{"compound": "Rh-Ti compound RhTi3", "space_group": "Pm-3m", "method": "DFT (r2SCAN)", "volume [Å³/atom]": 15.9}
{"compound": "Na2CuAsTe4", "space_group": "I-42m", "method": "WC", "volume [Å³/atom]": 32.8}
{"compound": "GeO2", "space_group": "Pa-3", "measured": "GeO2 (P42/mnm): volume = 9.26 Å³/atom (diffraction)", "method": "DFT (PBEsol)", "volume [Å³/atom]": 8.7}
{"compound": "Gd3ScO (gadolinium scandium oxide)", "space_group": "Pm-3m", "system": "biaxial ε∥ = -2.4%, (001) plane", "method": "DFT (PBEsol)", "remark": "not the ground state", "volume [Å³/atom]": 21.9}
{"compound": "MgGeSe2", "space_group": "R-3m", "method": "DFT (r2SCAN)", "volume [Å³/atom]": 21.7}
{"compound": "ordered Zn0.5Cd0.5Se", "space_group": "P-4m2", "method": "DFT (r2SCAN)", "volume [Å³/atom]": 25.7}
{"compound": "Cu2ZrSe3 (copper zirconium selenide)", "space_group": "C2/m", "method": "hybrid DFT (HSE06)", "volume [Å³/atom]": 21.5}
{"compound": "Ti6NbMoGe4", "space_group": "C2/m", "method": "DFT (PBEsol)", "volume [Å³/atom]": 15.4}
{"compound": "HfThCl8 (hafnium thorium chloride)", "space_group": "I-4m2", "method": "PET-OMat-S (machine-learned potential)", "volume [Å³/atom]": 25.9}
{"compound": "InGaAl4N3P3", "space_group": "Cm", "system": "-3% strain applied along the [100] axis", "method": "SevenNet-l3i5 (machine-learned potential)", "volume [Å³/atom]": 15.7}
{"compound": "Cu2CdVS2Se2", "space_group": "Fmm2", "method": "SevenNet-l3i5 (machine-learned potential)", "volume [Å³/atom]": 21.7}
{"compound": "ordered In0.25Ga0.5Al0.25Sb", "space_group": "I-42m", "method": "sX-LDA", "volume [Å³/atom]": 29.3}
{"compound": "Bi2STeCl2", "space_group": "P3m1", "system": "-1% strain applied along the [0001] axis", "method": "r²SCAN+D3(BJ)", "volume [Å³/atom]": 30.4}
{"compound": "NaCu3O2 (sodium copper oxide)", "space_group": "P2", "method": "N12", "volume [Å³/atom]": 14.4}
{"compound": "ordered Si0.5Ge0.5", "space_group": "P3m1", "system": "biaxial ε∥ = +4.5%, (0001) plane", "method": "PET-MAD-S 1.6 (machine-learned potential)", "volume [Å³/atom]": 23.0}
{"compound": "Lu2B (lutetium boride)", "space_group": "Fm-3m", "method": "SevenNet-l3i5 (machine-learned potential)", "volume [Å³/atom]": 20.5}